## ScZrIr2 in Fm-3m
GGA-PBEsol results
formation enthalpy: -0.89 eV/atom

## CuAu in Pmma
r²SCAN results
atomic volume: 14.6 A^3/atom
experiment: CuAu (P4/mmm): volume = 14.39 Å³/atom (diffraction)

## NbVPd8 in Cmmm
GGA-PBEsol results
lowest optical phonon frequency at Γ (imaginary shown as negative): 88.39 cm⁻¹

## Hf6W3PdAu2 in Cmmm
r²SCAN results
mean separation ⟨d⟩ between gold and its 8 closest neighbors: 2.941 angstrom

## LuTi2Al2Ga2 in Imm2
PET-OMAD-S (machine-learned potential) results
atomic volume: 17.1 A^3/atom

## Cd2BeSSe2 in P3m1
r²SCAN results
atomic volume: 23.6 A^3/atom

## Ag2ZnGa in I-4m2
SOGGA11 results
calculated bandgap energy: 0.00 eV

## Ga2BiAsO8 in Cmmm
GGA-PBEsol results
atomic volume: 10.7 A^3/atom